Within DFT-r2SCAN, Sr3Pd7In2 (R-3m, #166) is found to have a plasma frequency of 3.52 eV, a rms Fermi velocity of 4.96 ×10⁵ m/s, a resistivity times mean free path of 20.9 ×10⁻¹⁶ Ω m², a lowest plasma frequency of 2.90 eV, a highest plasma frequency of 4.50 eV and a resistivity times mean free path along best axis of 13.6 ×10⁻¹⁶ Ω m².

Within DFT-r2SCAN, VRhPt14 (P4/mmm, #123) is found to have a net moment of 0.10 μB per atom.

Within DFT-r2SCAN, Au3In2Ga (C2/c, #15) is found to have a resistivity times mean free path along worst axis of 11.5 ×10⁻¹⁶ Ω m².

Within DFT-HSE06, Ti3Sb2(PO4)6 (R3, #146) is found to have a calculated least direct gap of 3.86 eV, a calculated band gap with spin-orbit coupling of 3.85 eV and a calculated least direct gap with spin-orbit coupling of 3.86 eV.

Within r2SCAN+U, fluorite-type CoF2 is found to have a largest spin moment within a sphere of 2.71 μB. In the lab, CoF2 (P42/mnm) shows an ordered moment of 2.57 μB (for Co, at a low temperature).

KGa2PaBr8 (P2/m, #10) was studied in r2SCAN+rVV10 shifted to the HSE06 gap, where its refractive index at long wavelengths equals 2.02, its electronic permittivity equals 4.08, its refractive index at 589 nm equals 2.29, its birefringence at long wavelengths equals 0.039, its birefringence at 589 nm equals 0.413 and its onset of direct absorption at 1 per μm equals 1.87 eV.

Within DFT-r2SCAN, Y4GaSeS2 (P2/m, #10) (remark: metallic, and in good metals electrons carry most of the heat) is found to have a bulk over shear modulus of 1.66, a longitudinal sound speed of 5.28 km/s, a transverse sound speed of 3.05 km/s, a mean sound speed of 3.39 km/s, a Debye temperature of 354 K and a minimum lattice thermal conductivity of 0.78 W/(m K).

Within r2SCAN+U, SrLaMnNbO6 (Pc) is found to have a net moment of 0.00 μB per atom.

Within DFT-r2SCAN, BiCrO4 (Fddd, #70) is found to have a mean spins with what they induce (Cr) of 1 μB.

Within DFT-r2SCAN, Sr4ZrN4 (P-1, #2) is found to have a hole mass (at 11° from [110]) of 1.7 m_e, a hole mass (at 9° from [1−10]) of 2.0 m_e and a hole mass (at 7° from c) of 3.7 m_e.

Within r2SCAN+U, CaMn2O6 (C2/m, #12) is found to have an energy of formation of -1.89 eV per atom.

Within DFT-r2SCAN, Pd2Pt2Zn (Immm) is found to have a mean Bader charge (Pd) of 0.03 e, a mean Bader charge (Pt) of -0.38 e and a mean Bader charge (Zn) of 0.70 e.